Simulation summary

formula; symmetry; system; theory; remark; result; expt.
In₂CaO₄; #63; (100) plane strained biaxially by +1.5%; DFT-HSE06; -; "calculated smallest direct gap 3.232 eV; energy relative to the unstrained cell 5.764 meV/atom; mean in-plane stress, positive in tension 4.793 GPa"; unstrained In2CaO4 (Pnma): band gap = 3.2 eV (powder, approximate, RuO2-loaded photocatalyst)
HgO; R3m; -; BEEF-vdW; doubtful: it relaxed to a cell whose proportions differ from the given one's by over 8%; volume 19.2 Å³ per atom; HgO (Imm2): volume = 16.13 Å³/atom (diffraction)